Computed values

We ran rev-vdW-DF2 on 3R-Nb2CS2 (-1.6% strain applied along the [11-20] axis) and found that its atomic volume is 15.7 Å³/atom. Experimentally, unstrained Nb2CS2 (R-3m) has a volume of 15.76 Å³/atom (diffraction).
When C14H24N2NiO15P4 [C2/c] is calculated with mBEEF, the net spin moment is 0.03 μ_B/atom.
We ran MACE-MPA-0+D3(BJ) (machine-learned potential) on C2N2O6Se2 [C2/c] (remark: doubtful: it relaxed to a cell whose proportions differ from the given one's by over 8%) and found that its heat of formation is -0.31 eV per atom.
We ran PET-OMat-S (machine-learned potential) on RbCoC4O4 [I-4] (remark: without LO-TO splitting) and found that its top zone-centre optical mode is 1998 cm-1.
When Nb4CrFe3 [P4/mmm] is calculated with PET-OMat-S (machine-learned potential) (remark: without LO-TO splitting), the top zone-centre optical mode is 272 cm-1.
We ran hybrid DFT (HSE06) on FeCo2Pt5 [Cmmm] (remark: doubtful: it includes the strain energy of another functional's geometry) and found that its heat of formation is -0.45 eV per atom.
When Cs4Sr2Cl4IBr3 [Amm2] is calculated with hybrid DFT (HSE06), the strong optical absorption onset E_onset at 10 μm⁻¹ is 6.260 eV and the optical constant n at 193 nm is 2.258.
We ran LAK on Ag2CdSnSTe3 [Cm] (ordered, space group Cm, 50% unlike pairs) (remark: doubtful: it includes the strain energy of another functional's geometry) and found that its heat of formation is -0.35 eV per atom.
We ran PET-OMat-S (machine-learned potential) on Hf2TiVO8 [Pmm2] and found that its min. optical phonon freq. at Γ (imag. as negative) is -249.0 cm-1.
We ran PET-MAD-S 1.6 (machine-learned potential) on Cu4MgSn [C2/m] and found that its heat of formation is 0.00 eV per atom.
When Sc5FeAg4 [P4/mmm] is calculated with DFT (PBEsol) (remark: without LO-TO splitting), the top zone-centre optical mode is 294 cm-1.
We ran DFT (PBEsol) on Ti4Si3O [Cmmm] and found that its theoretical Eg is 0.00 eV.